Compound, Space group, Functional, Mean atomic volume [A^3/atom], measured
alpha-cristobalite SiO2, P41212, MACE-MPA-0 (machine-learned potential), 15.5, volume 14.27 Å³/atom (diffraction)
GaInN2, No. 156, PBE+D3(BJ), 13.6, -